First-principles data

Within PBE, MnFePd intermetallic (space group I4mm) (+1.2% shear strain between [001] and [100]) is found to have a mean nearest-neighbour (NN) spacing of 2.568 Å, a minimum first-shell distance around Pd of 2.647 Å and a maximum distance from Pd to its first-shell neighbors of 2.722 Å. Within r2SCAN, ZnInAlO4 (space group Imma) (+2.25% shear strain between [100] and [001]) is found to have a mean nearest-neighbour (NN) spacing of 1.968 Å, a minimum first-shell distance around In of 2.123 Å and a maximum distance from In to its first-shell neighbors of 2.163 Å. Within r2SCAN, SrInVO4 (strontium indium vanadium oxide) (space group I4mm) (on the lattice of SrInCrO4) is found to have a mean nearest-neighbour (NN) spacing of 1.998 Å and a ⟨dNN⟩ (V site, 6-fold coordination) of 1.900 Å. RbO3Cl (space group R3m) (on the lattice of RbO3Br) was studied in PBE, where its mean nearest-neighbour (NN) spacing equals 1.834 Å and its ⟨dNN⟩ (Cl site, 3-fold coordination) equals 1.511 Å. Within PBEsol, Au2ZnSnS4 (space group I-42m) (on the lattice of Au2ZnSnSe4) is found to have a mean nearest-neighbour (NN) spacing of 2.525 Å and a ⟨dNN⟩ (S site, 4-fold coordination) of 2.552 Å. Within PBEsol, a two-dimensional (2D) nanosheet of stannic sulfide (SnS2) is found to have a mean nearest-neighbour (NN) spacing of 2.568 Å, a vertical distance between the top and bottom atoms of 2.949 Å, an a of 3.641 Å and a ⟨dNN⟩ (Sn site, 6-fold coordination) of 2.568 Å. Within PBEsol, Ti2HfCN2 (space group P3m1) (-4.5% biaxial strain in the (11-20) plane, other dimensions held) is found to have a mean nearest-neighbour (NN) spacing of 2.055 Å, a minimum first-shell distance around C of 2.053 Å and a maximum distance from C to its first-shell neighbors of 2.173 Å. fcc copper was studied in PBE, where its mean nearest-neighbour (NN) spacing equals 2.568 Å, its a equals 3.632 Å and its ⟨dNN⟩ (Cu site, 12-fold coordination) equals 2.568 Å. Experimentally, Cu (Fm-3m) has a = 3.615 Å (face-centered cubic, 300 K).